First-principles data

## SrCaNBr (P-3m1)
PBE0 results
computed bandgap: 3.83 eV

## Cd<sub>2</sub>Zn<sub>3</sub>Te<sub>5</sub> (I-4m2), shear strain of +1.2% between the [100] and [001] directions
M05 results
computed smallest valence-to-conduction band gap at the same k-point: 2.557 eV
measured: Cd0.4Zn0.6Te (alloy, zinc blende, F-43m): optical gap 1.7 eV (film, direct; thermally evaporated, annealed at 400 C in Ar, UV-VIS-NIR spectroscopy)

## Zn<sub>6</sub>TiO<sub>8</sub> (Fm-3m), uniaxial strain ε = -1.5% along [111]
r²SCAN results
unit-cell parameter a: 8.509 Å
ρ: 6.128 g/cc
⟨d<sub>NN</sub>⟩: 2.046 Å
smallest first-neighbour distance of titanium: 1.964 Å
distance from Ti to its farthest first-shell neighbor: 1.964 Å
average transverse strain: 0.461 %

## BaAl<sub>2</sub>Se<sub>4</sub> (I4/m)
HSE results
computed smallest valence-to-conduction band gap at the same k-point: 3.785 eV

## Ru<sub>2</sub>AlSi (Fm-3m)
GGA-PBEsol results
lowest Γ-point phonon frequency excluding acoustic modes (imaginary reported as negative): 194.9 cm^-1

## Hg<sub>2</sub>GaAl (C2/m)
PBEsol+D3 results
remark: doubtful: it includes the strain energy of another functional's geometry
formation energy from the elements: 0.03 eV atom⁻¹

## HgZn<sub>5</sub>Se<sub>6</sub> (P3m1)
GGA-PBEsol results
remark: doubtful: the gap is so narrow that the bands may be inverted
m<sub>e</sub>*: 0.05 m_e

## Ta<sub>2</sub>W<sub>2</sub>Cu (C2/m)
EAM (force field) results
mean atomic volume: 16.0 A^3/atom

## In2PdNi (P4/mmm), +2.25% shear strain between [001] and [100]
r²SCAN results
mean density of states in a window of roughly ±0.2 eV centred on E<sub>F</sub>: 0.379 states/eV per atom
mean Fermi speed: 8.314 10⁵ m/s
strain energy per atom: 1.536 meV per atom
shear stress τ: 1.349 GPa

## L12 TiPd3 (Pm-3m), +1% biaxial strain in the (001) plane
GGA-PBEsol results
mean atomic volume: 14.6 A^3/atom
measured: unstrained TiPd3 (Pm-3m): volume 13.94 Å³/atom (diffraction)

## CoPdSn<sub>2</sub> (P-3m1)
LDA results
mean density of states in a window of roughly ±0.2 eV centred on E<sub>F</sub>: 0.546 states/eV per atom
mean Fermi speed: 6.282 10⁵ m/s

## Rb<sub>2</sub>PdF<sub>3</sub>Br (Amm2)
GGA-PBEsol results
remark: without LO-TO splitting
highest-frequency Γ mode without LO–TO splitting: 509 cm^-1

## barium zinc oxide (Cmcm), biaxially strained by +2% in the (010) plane
N12-SX results
computed smallest valence-to-conduction band gap at the same k-point: 3.842 eV

## BaCoNiAs<sub>2</sub> (I-4m2)
HSE results
remark: doubtful: it relaxed to a cell whose proportions differ from the given one's by over 8%
computed bandgap: 0.00 eV

## BaCu2O2 (I41/amd)
LAK results
computed bandgap: 1.69 eV

## GaAlB2N4 (R3m), at 9 GPa
r²SCAN results
volumetric strain: -3.252 %